Simulation summary

We ran r²SCAN on L12 DyAl₃ (temperature: 300) (remark: without scattering by electrons; metallic, and in good metals electrons carry most of the heat; the lattice part leaves out scattering by electrons, so may be too high) and found that its r2SCAN Boltzmann-transport lattice thermal conductivity κl along the best-conducting direction at 300 K is 12.02 W/mK, its isotropic average of the lattice thermal conductivity tensor at 300 K without isotopic disorder (phonon Boltzmann equation, r2SCAN meta-GGA) is 12.15 W/mK, its lattice contribution to the thermal conductivity along a at 300 K (Boltzmann transport, r2SCAN functional) is 12.02 W/mK, its r2SCAN lattice thermal conductivity κL in the b direction at 300 K from the phonon Boltzmann equation is 12.02 W/mK and its c-axis κ_lat at 300 K from first-principles Boltzmann transport (r²SCAN) is 12.02 W/mK.
When orthorhombic Cr₂SiO₄ in Fddd, #70 is calculated with HSE, the calculated minimum vertical gap between the valence and conduction bands is 4.15 eV.
We ran r²SCAN on monoclinic YTa(PO₄)₂(SeO₄) in Cc, #9 and found that its B0 is 72 GPa.
We ran r²SCAN on the (010) surface of Er2Cu3In5 in Cmc21 and found that its r2SCAN-calculated energy of nondissociative adsorption of H₂ is -0.12 eV.
We ran r²SCAN on Zr15TaO32 in P1 and found that its magnetic moment per atom is 0.0 μB per atom.
We ran r²SCAN on the (011̄5) facet of rhombohedral Fe₂Co₂Al in R3̄m, #166 and found that its O adsorption energy (r2SCAN) is -0.876 eV.
We ran r²SCAN+rVV10 on rock-salt YAs in Fm3̄m, #225 and found that its magnetic moment per atom is 0.0 μB per atom.
When Nb3Be3B in Cmcm is calculated with r²SCAN, the magnetic moment per atom is 0.0 μB per atom.
When Tb2Ta3Si4 in P21/c is calculated with r²SCAN (remark: 4f moments left out), the magnetic moment per atom is 0.0 μB per atom.
When hexagonal Tb₃CuGeSe₇ in P6₃, #173 is calculated with HSE, the formation energy per atom is -1.5 eV atom⁻¹.
We ran r²SCAN on monoclinic La₈Bi₃Sb₃ in C2, #5 and found that its B0 is 46 GPa.
In experiments on MgGeO3 (R-3), the bulk modulus is 180 GPa (single crystal, high-pressure single-crystal X-ray diffraction). We ran r²SCAN+U on ilmenite-type MgGeO3 in R-3 and found that its B0 is 188 GPa.
We ran r²SCAN+U on monoclinic Cs₂Ti₅O₁₁ in C2/m, #12 and found that its volumetric mass density is 3.98 g/cm^3 and its E_hull (compound itself excluded from the hull) is 2 meV/atom.
When N3SeS4Cl5 in P21/c is calculated with HSE, the calculated minimum vertical gap between the valence and conduction bands is 3.24 eV and the calculated Eg^SOC is 3.19 eV.
We ran r²SCANh on tetragonal CaMg₄Hg₃Si₈P₁₆ in I4̄, #82 and found that its calculated Eg^SOC is 2.17 eV, its volumetric mass density is 3.57 g/cm^3 and its E_hull (compound itself excluded from the hull) is 34 meV/atom.
We ran r²SCAN on triclinic ordered TiGe₀.₁₂₅Si₀.₈₇₅ in P1̄, #2 and found that its modulus of rigidity is 102 GPa and its modulus of elasticity in tension is 250 GPa.
We ran r²SCAN+rVV10 on the (115) facet of orthorhombic Ti₂AlSi₃ in Amm2, #38 and found that its γ_surf is 2.0 J/m².
In the lab, TiC (Fm-3m) shows a bulk modulus of 242 GPa (rock-salt). We ran the RPA on the bulk modulus (on r²SCAN's orbitals) on rock-salt TiC in Fm3̄m, #225 and found that its random phase approximation (RPA) bulk modulus B is 260 GPa.
We ran r²SCAN on monoclinic Nb₂Te₂Se in C2/m, #12 and found that its B0 is 51 GPa.
We ran r²SCAN on tetragonal HfFe₄P₂ in P4₂/mnm, #136 and found that its volumetric mass density is 8.70 g/cm^3, its E_hull (compound itself excluded from the hull) is 7 meV/atom, its cohesive energy per atom is 5.11 eV atom⁻¹ and its DOS(EF) is 0.56 per eV per atom.
We ran r²SCAN on monoclinic double perovskite Sr₂YNbO₆ and found that its self-trapped electron level depth is 1.21 eV, its electron self-trapping energy is 0.33 eV and its electron self-trapping energy at a metal or metalloid site is 0.33 eV.
When monoclinic ordered Hg₀.₆₂₅Cd₀.₃₇₅ in C2/m, #12 is calculated with r²SCAN+rVV10, the volumetric mass density is 12.03 g/cm^3, the E_hull (compound itself excluded from the hull) is 23 meV/atom, the cohesive energy per atom is 0.95 eV atom⁻¹ and the DOS(EF) is 0.29 per eV per atom.
When Siᵢ in orthorhombic Zr₂TiN in Immm, #71 is calculated with r²SCAN, the binding energy of a single interstitial Si atom is -0.85 eV, the lattice volume expansion due to a single silicon interstitial is 18.5 Å^3 and the total magnetic moment of the cell with one extra Si atom relative to the pristine cell is 0.00 μB.
When tetragonal Nb₄W₂Mo₃ in I4/mmm, #139 is calculated with r²SCAN, the magnetic moment per atom is 0.0 μB per atom.